Computed values

| Formula | Space group | System | lab value | Functional | Calculated energy band gap [eV] |
|---|---|---|---|---|---|
| MgZn3O4 (magnesium zinc oxide) | I-42m, No. 121 | +1.5% biaxial strain in the (100) plane | Mg0.25Zn0.75O (alloy, wurtzite, P63mc): band gap = 3.8 eV (film, 300 K, optical absorption) | HSE06@PBE | 2.90 |
| HfS2 (hafnium sulfide) | - | two-dimensional structure | - | PBE | 1.33 |
| anatase HfO2 | - | - | HfO2 (monoclinic, P21/c): band gap = 5.7 eV | GW (G₀W₀@PBEsol) | 6.48 |
| zhangpeishanite (BaFCl) | - | -0.5% uniaxial strain along [110] | - | HSE06@PBE | 6.86 |